Computed values

PBEsol predicts that trigonal Al3 As1 P2 (P3m1) has a theoretical energy gap of 1.23 eV.
r2SCAN gives Li5PS4Cl2 (Amm2) (+1% biaxial strain in the (001) plane) a theoretical energy gap of 3.18 eV.
HSE06@PBE gives orthorhombic Mo3 S6 Se2 W1 (Pmm2) a theoretical energy gap of 1.35 eV.
HSE06@PBE gives orthorhombic O8 Si3 Zr1 (Fmm2) ((100) biaxial strain, ε = +3%) a theoretical energy gap of 6.15 eV.
GW (G₀W₀@PBE) gives InGaN2 (P3m1) a theoretical energy gap of 1.10 eV. Experiment gives In0.5Ga0.5N (alloy, wurtzite, P63mc) a band gap of 1.75 eV (film, 295 K, optical absorption).
HSE06@PBE gives rhombohedral Cd1 K4 P2 (R-3m) a theoretical energy gap of 1.65 eV.
PBEsol gives tetragonal Hf1 O8 Si2 Zr1 (I-4) a theoretical energy gap of 4.34 eV.
PBEsol gives rhombohedral Ge3 N8 Si3 (R3) a theoretical energy gap of 2.80 eV.
PBE predicts that monoclinic C2 Ge2 Si3 Sn1 (Pm) ([001], [010] shear strain component = +1.5%) has a theoretical energy gap of 0.00 eV.
LAK gives orthorhombic titanium trialuminide (Pmm2) a theoretical energy gap of 0.00 eV. In the lab, TiAl3 (phase not stated) shows a band gap of 0 eV (metallic, no gap).
LDA predicts that rhombohedral Mn1 O3 Tl1 (R3c) has a theoretical energy gap of 0.00 eV.
HSE06@PBE predicts that tetragonal Au2 Ba1 Se4 (I41/a) has a theoretical energy gap of 0.99 eV.
HSE06 predicts that a sheet of BSb has a theoretical energy gap of 0.55 eV.
HSE06@PBE gives orthorhombic S1 Se1 Te2 Zn4 (Amm2) (under 2 GPa) a theoretical energy gap of 1.85 eV.
LAK predicts that K2AuYCl6 (Fm-3m) (on the lattice of K2AuSbCl6) has a theoretical energy gap of 2.82 eV.
PBE predicts that rhombohedral Ga1 In3 O6 (R3) has a theoretical energy gap of 1.14 eV.
LAK gives monoclinic Ba1 O6 Sr2 Zn3 (C2) a theoretical energy gap of 3.04 eV.
LDA predicts that trigonal C2 Si1 Zr1 (P3m1) has a theoretical energy gap of 0.63 eV.
HSE06@PBE predicts that AlBN2 (Pmm2) has a theoretical energy gap of 3.85 eV.
r2SCAN gives monoclinic Ge1 Si5 Ta1 W2 (Cm) a theoretical energy gap of 0.00 eV.
HSE06@PBE predicts that monoclinic InGaO3 (C2/m) (-0.5% uniaxial strain along [010]) has a theoretical energy gap of 3.38 eV. Experiment gives unstrained InGaO3 (β-Ga2O3 type, C2/m) a band gap of 3.3 eV (approximate).
PBE+U gives TiVO4 (P21/m) (-4.5% biaxial strain in the (100) plane) (remark: doubtful: the cell's symmetry or starting geometry may have kept it from a lower structure) a theoretical energy gap of 1.55 eV.
revTPSS gives hexagonal Ge3 Si1 (P63mc) ((0001) biaxial strain, ε = -2.4%) (remark: doubtful: so small a gap may close between the k-points) a theoretical energy gap of 0.05 eV.
GW (G₀W₀@PBEsol) gives hexagonal gallium(II) sulfide (P-6m2) (remark: doubtful: the step to a band edge, which was taken from another method's bands, may not hold here) a theoretical energy gap of 2.30 eV. When GaS (P63/mmc) is measured, the band gap is 2.55 eV (derivative of transmittance and reflectance spectra).